Mg2PtSi (P63/mmc)
functional: GGA-PBE
remark: doubtful: it includes the strain energy of another functional's geometry
formation energy: -0.53 eV/atom

LaCN2Cl (P21/m)
functional: GGA-PBEsol
lattice parameter a: 5.308 Å
b-axis length: 3.985 Å
c: 7.464 Å
mass density: 4.589 g/cc
average nearest-neighbour interatomic distance: 1.844 Å
conventional unit cell angle β: 100.7 deg
measured: a = 5.33, b = 4.03, c = 7.545 Å (single crystal, 293 K, single-crystal X-ray diffraction, on the paper's own axes)

(110) zinc blende MgSe surface (F-43m), d_slab = 6.3 Å
functional: HSE06@PBE
conduction band minimum below the vacuum level: 3.06 eV

B2 PdCu (Pm-3m)
functional: EAM (force field)
cell volume per atom: 13.7 Å^3/atom
measured: volume = 13.34 Å³/atom (diffraction)

TiGeSi, (010) film, with a thickness of about 8 Å, orientation given in the ordered crystal's own axes
functional: PW91
work function Φ: 4.35 eV

YSc2AlN4 (Pmmm)
functional: r²SCAN
directionally averaged hole effective mass (harmonic mean): 0.391 mₑ

(11-20) CoCu surface (P-6m2), d_slab = 7.4 Å
functional: GGA-PBE
net magnetization: 0.81 μB/atom

Ba4ScSbTa2O12 (P4/mmm)
functional: GGA-PBEsol
remark: doubtful: the cell and its end members may not have kept one structure
alloy formation enthalpy from the P4/mmm parent compounds Ba2ScTaO6 and Ba2SbTaO6: 11.50 meV per atom

In3GaP4 (Cm), (010) surface, 4.1 Å film
functional: r²SCAN
theoretical minimum direct band gap: 2.350 eV
measured: In0.75Ga0.25P (P63mc): band gap = 1.6 eV (nanostructure, 10 K, photoluminescence assigned to band-to-band emission)

HfSnSe3Te (Cm), sheet, 1-layer
functional: WC
remark: doubtful
work function Φ: 5.17 eV

(11-20) InAlN2 surface (P3m1), d_slab = 10.0 Å
functional: revPBE+D3(BJ)
VBM depth below vacuum: 5.21 eV

GaS, neutral Ga vacancy in a sheet, 36-atom cell
functional: GGA-PBEsol
remark: doubtful
conduction band minimum below the vacuum level: 5.97 eV

WMoSe2Te2, sheet
functional: HSE06@PBE
remark: doubtful
VBM depth below vacuum: 5.50 eV

CdO (Fm-3m)
functional: HSE
theoretical minimum direct band gap: 2.153 eV
measured: smallest direct gap = 2.3 eV (rocksalt, optical band gap)

NbSnS4 (P3m1), Fe substitutional on Nb (Fe_Nb), 1-in-4 replacement
functional: rev-vdW-DF2
remark: doubtful
lattice parameter a: 3.528 Å
c: 11.72 Å
⟨d⟩ from the doped site to its 6 NNs: 2.373 Å
relative change in mean atomic volume: -0.916 %

(010) TiAs2 surface (Pnnm), d_slab = 16.4 Å
functional: LDA
work function Φ: 4.85 eV

(10-10) TiMoN2 surface (P-3m1), d_slab = 9.9 Å
functional: LDA
N(E) within ~0.2 eV of EF: 0.447 states/eV per atom

ScB2N3 (C2/m)
functional: GGA-PBE
formation energy: -1.10 eV/atom

Hg2SeTe (R3m), (11-20) surface, 11.2 Å film
functional: r2SCAN+rVV10
theoretical band gap: 0.52 eV

Zn3Hg3S4Se2 (P1)
functional: Stillinger-Weber (force field)
cell volume per atom: 23.4 Å^3/atom

(110) HfTaSi surface (Fmmm), d_slab = 6.7 Å
functional: LDA
remark: doubtful: it includes the strain energy of another functional's geometry
E_surf: 2.74 J/m2

CaZn2Sb2, (10-11) film, ≈14 Å thick, Zn → Mg substitution at the outermost Zn sites
functional: vdW-DF-cx
VBM depth below vacuum: 3.32 eV

PbCdSe2 (R-3m)
functional: GGA-PBEsol
frequency of the lowest Γ-point optical mode (negative values denote imaginary frequencies): 62.31 cm-1

(11-20) LiNbO3-type MgSiO3 surface, d_slab = 9.8 Å
functional: HSE06@PBE
theoretical minimum direct band gap: 5.248 eV
measured: bulk MgSiO3 (enstatite, Pbca): band gap = 8.8 eV (300 K, normal-incidence specular reflectance)